{"compound": "AlCu", "space_group": "R-3m", "system": "+2.4% uniaxial strain along [0001]", "method": "PW91", "density of states within about 0.2 eV of the Fermi level [states/eV per atom]": 0.306, "mean Fermi velocity [10⁵ m/s]": 9.448, "energy relative to the unstrained cell [meV/atom]": 5.445, "uniaxial stress, positive in tension [GPa]": 5.135}
{"compound": "copper(I) fluoride", "space_group": "P6₃/mmc, No. 194", "method": "r²SCAN", "remark": "doubtful", "density of states within about 0.2 eV of the Fermi level [states/eV per atom]": 0.390}
{"compound": "Pd₅PtGe₃", "space_group": "Amm2, No. 38", "system": "(001) biaxial strain, ε = -3%", "method": "GGA-PBEsol", "density of states within about 0.2 eV of the Fermi level [states/eV per atom]": 0.223, "energy relative to the unstrained cell [meV/atom]": 13.95, "mean in-plane stress, positive in tension [GPa]": -4.733}
{"compound": "fluorite-type cobalt disilicide", "system": "(111) biaxial strain, ε = -1.5%", "method": "GGA-PBEsol", "density of states within about 0.2 eV of the Fermi level [states/eV per atom]": 0.331, "mean Fermi velocity [10⁵ m/s]": 7.642, "energy relative to the unstrained cell [meV/atom]": 6.622, "mean in-plane stress, positive in tension [GPa]": -5.549}
{"compound": "LiMgPdSn", "space_group": "F4̄3m, No. 216", "method": "LDA", "density of states within about 0.2 eV of the Fermi level [states/eV per atom]": 0.268, "mean Fermi velocity [10⁵ m/s]": 9.719}
{"compound": "Mn5FeSn2", "space_group": "Amm2", "method": "GGA-PBE", "density of states within about 0.2 eV of the Fermi level [states/eV per atom]": 0.842, "spin polarisation near the Fermi level [%]": 6.20, "largest spin moment on one atom [μB]": 1.784}
{"compound": "In₂AlNSb₂", "space_group": "P3m1, No. 156", "method": "PBE+D4", "density of states within about 0.2 eV of the Fermi level [states/eV per atom]": 0.207}
{"compound": "BeGeCTe", "space_group": "I2₁2₁2₁, No. 24", "method": "GGA-PBEsol", "remark": "doubtful", "density of states within about 0.2 eV of the Fermi level [states/eV per atom]": 0.159}
{"compound": "PtCo₂Al₆", "space_group": "P4/mmm, No. 123", "system": "under 8 GPa", "method": "PW91", "density of states within about 0.2 eV of the Fermi level [states/eV per atom]": 0.484}
{"compound": "tantalum disulfide", "system": "atomically thin sheet", "method": "GGA-PBE", "density of states within about 0.2 eV of the Fermi level [states/eV per atom]": 0.757, "mean in-plane Young's modulus of the sheet [N/m]": 103.3}
{"compound": "HfV", "space_group": "P-6m2", "method": "GGA-PBEsol", "density of states within about 0.2 eV of the Fermi level [states/eV per atom]": 1.400, "mean Fermi velocity [10⁵ m/s]": 2.371, "spin polarisation near the Fermi level [%]": 46.79, "largest spin moment on one atom [μB]": 0.964}
{"compound": "B27 iron monoboride", "system": "(001) biaxial strain, ε = +1%", "method": "revPBE", "density of states within about 0.2 eV of the Fermi level [states/eV per atom]": 0.795, "spin polarisation near the Fermi level [%]": -59.99, "largest spin moment on one atom [μB]": 1.290, "experiment": "unstrained FeB (Pnma): ordered moment = 1.1 μB (for Fe, 4 K, magnetisation)"}